Within PBE+SOC, rock salt NTi is found to have an average volume per atom of 9.6 A^3/atom. In experiments on it, the volume is 9.49 Å³/atom (diffraction).

TiSi2C3 (P3m1) (-3% biaxial strain in the (0001) plane) was studied in DFT (PBEsol), where its average volume per atom equals 10.7 A^3/atom.

NbO₆Pb₂Zr (P4/mmm, #123) (uniaxial strain ∥ [001]: +2%) was studied in PET-OMAD-S (machine-learned potential), where its average volume per atom equals 13.8 A^3/atom.

Within DFT (LDA), zinc blende CSn (F4̄3m, #216) is found to have an average volume per atom of 15.6 A^3/atom.

Within DFT (PBE), an isolated sheet of Se₄SnV (-2% in-plane uniaxial strain perpendicular to the shortest lattice vector) is found to have a DOS within ~0.2 eV of EF of 0.485 states/eV per atom.

Within PET-OMat-S (machine-learned potential), PtSiV₆ (Pm3̄, #200) is found to have an arithmetic mean of the Voigt and Reuss shear moduli of 90.78 GPa, a Hill-averaged Young's modulus of 235.6 GPa, a C11 of 371.9 GPa, a C12 of 105.2 GPa, a C44 of 69.85 GPa and a Voigt-Reuss-Hill Poisson ratio ν_VRH of 0.298.

Within RPBE, rhombohedral KNbO₃ (uniaxial strain ∥ [112̄0]: -0.5%) (remark: doubtful) is found to have a hole effective mass (harmonic mean over directions) of 1.649 m0.

AgGaY₂ (P4/mmm, #123) (under an applied pressure of 3 GPa) was studied in PET-OMat-S (machine-learned potential), where its average volume per atom equals 22.6 A^3/atom.

O₆SnSrY₂ (R32, #155) (in the SrBi₂SnO₆ lattice) was studied in DFT (PBE), where its mean nearest-neighbour distance equals 2.147 angstrom and its mean distance between the yttrium site and the 3 closest atoms equals 2.204 angstrom.

Within DFT (LDA), an isolated sheet of ordered GeTe₀.₅Se₀.₅ (uniaxial Δa/a0 = +2%, with a the shortest lattice vector) is found to have a me* of 0.12 m0.

3C-SiC (F-43m) (+3% biaxial strain in the (111) plane) was studied in Tersoff (force field), where its ΔE vs. the undeformed cell equals 30.67 meV per atom and its average in-plane stress (tensile positive) equals 15.86 GPa.

NaO₂STa (P4/mmm, #123) (+2% (110) biaxial strain) was studied in DFT (LDA), where its length of lattice vector a equals 3.912 angstrom, its c equals 5.012 angstrom, its crystal density equals 5.806 g/cc, its mean nearest-neighbour distance equals 2.219 angstrom, its shortest center-to-vertex distance in the Na coordination polyhedron equals 2.720 angstrom and its longest Na bond length in the first coordination shell equals 2.811 angstrom.